DFT results

According to DFT-HSE06, Ta2Se3 (P21/m) (-1.5% biaxial strain in the (100) plane) has a calculated band gap E_g of 0.0 eV.
At the r2SCAN+SOC level, Ru7Pb3 (C2/m) shows a calculated band gap E_g of 0.0 eV.
At the rev-vdW-DF2 level, A15 Nb3In (+2% biaxial strain in the (001) plane) shows a calculated band gap E_g of 0.0 eV. Measurements on unstrained Nb3In (Pm-3n) find a band gap of 0 eV (a metal, no gap).
According to DFT (LDA), CaAg2AlSe4 (I222) has a calculated band gap E_g of 0.0 eV.